According to DFT-r2SCAN, ZrTi₅S₈ (Cmmm) (uniaxial [001] strain of -1.5%) has a calculated bandgap of 0.00 eV.

According to r2SCAN+rVV10, V11Co (Immm) has a calculated bandgap of 0.00 eV.

At the DFT-PBEsol level, ScIn₂YN₄ (Pmm2) shows a calculated bandgap of 0.84 eV.

At the MS-PBEl level, MnCu₄Hg₅ (P4/mmm) shows a calculated bandgap of 0.00 eV.

At the HSE06+D3 level, Zr₃PtS₈ (P-3m1) shows a calculated bandgap of 1.40 eV.

At the DFT-r2SCAN level, FeSi (Pm-3m) (+1% biaxial strain in the (111) plane) shows a calculated bandgap of 0.00 eV. Experimentally, unstrained FeSi (cubic B20, P213) has a band gap of 0.07 eV (single crystal, infrared reflectivity).

According to HSE12, Fe₁₄AlSi (Cmmm) has a calculated bandgap of 0.00 eV.

According to DFT-HSE06, SiC (P3m1) (uniaxial [1-100] strain of +2%, laterally clamped) has a calculated bandgap of 2.56 eV. Measurements on unstrained SiC (α, P63mc) find a band gap of 3.0 eV (300 K, indirect).

According to DD-r2SCANH, C6H4Br2O2S (Pc) (+2% biaxial strain in the (001) plane) has a calculated bandgap of 5.65 eV.

At the LAK level, Fe₄Ir₂GaGe (P-4m2) shows a calculated bandgap of 0.00 eV.

At the DFT (LDA) level, Ba₂Cd₂Sb₂O (I4/mmm) (lattice parameters set to Ba₂Sr₂Sb₂O values) shows a calculated bandgap of 0.00 eV.

According to MS1, Ta₄CrFe₃ (P4/mmm) has a calculated bandgap of 0.00 eV.